At the HSE12s level, V3P in I-4 shows a theoretical band-gap energy of 0.00 eV.

At the rev-vdW-DF2 level, a free-standing 2D crystal of Bi2MgTe4 in R-3m, #166 (number of layers: 2) shows a theoretical band-gap energy of 0.85 eV.

According to DFT-HSE06, Au3Sb2 in Pbam has a theoretical band-gap energy of 0.00 eV.

According to HSE12s, the (100) surface of Cu2O in Cmcm (3.7 Å film) has a theoretical band-gap energy of 2.48 eV. In experiments on bulk Cu2O (Pn-3m), the band gap is 2.17 eV (0 K, direct).

At the HSEsol level, InAsS3 in Immm, #71 shows a theoretical band-gap energy of 1.88 eV.

At the DFT-HSE06 level, a (10-10)-oriented film of AlYMg (thickness ~9 Å, La replacing the outermost Y atoms) shows a theoretical band-gap energy of 0.00 eV.

At the DFT-HSE06 level, RhMn4Ta5 in P4/mmm, #123 shows a theoretical band-gap energy of 0.00 eV.

According to DFT (LDA), InCuY4(010) surface in P21/m, #11 (13.9 Å thick layer) has a theoretical band-gap energy of 0.00 eV.

At the HSE06+D3(BJ) level, PuBr3 in Cmcm (remark: doubtful) shows a theoretical band-gap energy of 2.61 eV.

According to DFT-HSE06, AlCu2Ba in P63/mmc, #194 has a theoretical band-gap energy of 0.00 eV.

According to DFT-HSE06, SnAg2BeTe4(100) surface in I-42m, #121 (15.1 Å thick layer) has a theoretical band-gap energy of 0.87 eV.

At the MS-PBEl level, a free-standing 2D crystal of Hf2SSe3 in P2/m, #10 (number of layers: 2) shows a theoretical band-gap energy of 0.74 eV. Measurements on bulk Hf2SSe3 (alloy, P-3m1) find a band gap of 1.35 eV (300 K, optical absorption edge).

According to DFT (LDA), Ni3C in R-3c, #167 has a theoretical band-gap energy of 0.00 eV.

At the DFT-r2SCAN level, anti-CdI2-type CTa2(11-20) surface (4.6 Å thick layer) shows a theoretical band-gap energy of 0.00 eV. Experimentally, bulk CTa2 (P-3m1) has a band gap of 0 eV (a metal, no gap).

At the DFT-r2SCAN level, the (010) surface of Y5HfP6 in C2/m (5.9 Å film) shows a theoretical band-gap energy of 0.00 eV.

According to DFT-HSE06, Hf2CN4 in P-3m1, #164 has a theoretical band-gap energy of 3.53 eV.

At the PBEsol+D3(BJ) level, the (100) surface of In2AlAsSb2 in I-4m2 (4.4 Å film) shows a theoretical band-gap energy of 1.06 eV.

According to DFT-r2SCAN, PdCa2H4(100) surface in I4/mmm, #139 (8.8 Å thick layer) has a theoretical band-gap energy of 0.00 eV.

According to DFT-HSE06, SrPb2Te2Se in C2/m has a theoretical band-gap energy of 1.75 eV.

According to DFT-HSE06, NiPdCo4(010) surface in Amm2, #38 (3.8 Å thick layer) has a theoretical band-gap energy of 0.00 eV.

At the DFT-PBEsol level, Ga5AlPAs2Sb3 in Cm, #8 shows a theoretical band-gap energy of 0.00 eV.

At the HISS level, Ce2Br5 in P21/m, #11 (remark: doubtful) shows a theoretical band-gap energy of 0.80 eV.

At the DFT-HSE06 level, La4GeSb(001) surface in P21/m, #11 (8.6 Å thick layer) shows a theoretical band-gap energy of 0.00 eV.

According to DFT-HSE06, NiPtCo4Fe4(010) surface in Amm2, #38 (5.4 Å thick layer) has a theoretical band-gap energy of 0.00 eV.